Calculated properties

crystal; symmetry; system; theory; remark; result; lab value
CuSn₄; Ccce, #68; -3% uniaxial strain along [010], other dimensions held; GGA-PBEsol; doubtful; electronic density of states near the Fermi level (within about 0.2 eV) 0.445 states/eV per atom; -
Ni₃Cu₃Sn₂; Pm, #6; -; GGA-PBEsol; -; electronic density of states near the Fermi level (within about 0.2 eV) 0.507 states/eV per atom; -
fluorite-type cobalt disilicide; -; -; rSCAN; -; "electronic density of states near the Fermi level (within about 0.2 eV) 0.320 states/eV per atom; average band velocity magnitude at E_F 7.970 10⁵ m/s"; -
LaIrSi3; I4mm; -; DFT-LDA; -; electronic density of states near the Fermi level (within about 0.2 eV) 0.312 states/eV per atom; -
L12 TaCo3; Pm-3m; -; DFT-LDA; -; "electronic density of states near the Fermi level (within about 0.2 eV) 0.942 states/eV per atom; average band velocity magnitude at E_F 2.688 10⁵ m/s"; -
Hf₂Nb₂CN₃; I4/mmm, #139; at 10 GPa; GGA-PBEsol; -; electronic density of states near the Fermi level (within about 0.2 eV) 0.349 states/eV per atom; -
TiNbGe₂; Cmmm, #65; -1.5% biaxial strain in the (001) plane, other dimensions held; GGA-PBEsol; -; "electronic density of states near the Fermi level (within about 0.2 eV) 0.511 states/eV per atom; average band velocity magnitude at E_F 4.318 10⁵ m/s; E_strained − E_unstrained 6.972 meV per atom; mean in-plane stress σ_∥ (positive = tensile) -4.838 GPa"; -
AuNi₂; Immm, #71; on the lattice of PtNi2; GGA-PBEsol; -; "electronic density of states near the Fermi level (within about 0.2 eV) 1.612 states/eV per atom; average band velocity magnitude at E_F 2.341 10⁵ m/s; spin polarization near the Fermi level -75.09 %; maximum atom-resolved spin moment 0.455 μ_B; intraband plasma frequency ω_p (isotropic average) 5.990 eV; ⟨ρλ⟩ (orientational average) 5.450 10⁻¹⁶ Ω m²"; -
YAg₄In; F-43m, #216; -1.5% biaxial strain in the (001) plane; vdW-DF; doubtful; electronic density of states near the Fermi level (within about 0.2 eV) 0.085 states/eV per atom; -
Li₂MgSnGe₂; R3m, #160; -; r2SCAN meta-GGA; -; electronic density of states near the Fermi level (within about 0.2 eV) 0.118 states/eV per atom; -
CoNi; P6₃/mmc, #194; on the lattice of CoCu; rSCAN; -; "electronic density of states near the Fermi level (within about 0.2 eV) 1.054 states/eV per atom; average band velocity magnitude at E_F 3.381 10⁵ m/s; spin polarization near the Fermi level -73.74 %; maximum atom-resolved spin moment 1.919 μ_B"; unstrained CoNi (alloy, Fm-3m): ordered moment = 1.8 μB (for Co, neutron diffuse scattering)
MnFe₃; P4/mmm, #123; -; GGA-PBE; -; "electronic density of states near the Fermi level (within about 0.2 eV) 0.986 states/eV per atom; average band velocity magnitude at E_F 2.554 10⁵ m/s; spin polarization near the Fermi level 42.16 %; maximum atom-resolved spin moment 2.196 μ_B"; -
LiTaF₃; P6₃/mmc, #194; -0.8% uniaxial strain along [1-100]; GGA-PBEsol; -; "electronic density of states near the Fermi level (within about 0.2 eV) 0.896 states/eV per atom; E_strained − E_unstrained 0.012 meV per atom; σ (uniaxial, tension positive) -0.034 GPa"; -
NbSiC2; R3m; +4.5% shear strain between [1-100] and [11-20]; GGA-PBEsol; -; "electronic density of states near the Fermi level (within about 0.2 eV) 0.465 states/eV per atom; average band velocity magnitude at E_F 3.366 10⁵ m/s"; -
lithium osmate; R-3c, #167; +0.75% biaxial strain in the (0001) plane; LAK; -; "electronic density of states near the Fermi level (within about 0.2 eV) 0.523 states/eV per atom; E_strained − E_unstrained 0.878 meV per atom; mean in-plane stress σ_∥ (positive = tensile) 2.222 GPa"; -
Hg₃SeTe₂; C222, #21; on the lattice of Cd3SeTe2; DFT-LDA; -; electronic density of states near the Fermi level (within about 0.2 eV) 0.029 states/eV per atom; -